| formula | symmetry | system | functional | result | measured |
|---|---|---|---|---|---|
| Al3 In1 P2 Sb2 | Cm, monoclinic | ε$_{biax}$ = -2% in the (001) plane | DFT-PBEsol | volume 25.0 Å3/atom | - |
| Al5P2As3 | I-4m2 | -1% biaxial strain in the (110) plane | GFN1-xTB (tight binding) | ΔE vs. the undeformed cell 1.216 meV atom⁻¹; average in-plane normal stress (+ tensile, − compressive) -0.918 GPa | - |
| chalcopyrite CuGaS$_2$ | - | - | DFT-HSE06 | calculated energy band gap 2.20 eV | band gap 2.35 eV (powder, 295 K, diffuse reflectance) |
| Nb1 S1 | P-6m2, hexagonal | - | DFT-r2SCAN | length of lattice vector a 3.300 angstrom; lattice parameter c 3.310 angstrom; D$_{calc}$ 6.650 g/cc; mean distance to the closest neighbouring atom 2.523 angstrom; average distance between Nb and its 6 nearest neighbours 2.523 angstrom | a = 3.32, c = 3.23 Å (WC type, S-poor, in equilibrium with Nb, X-ray powder diffraction) |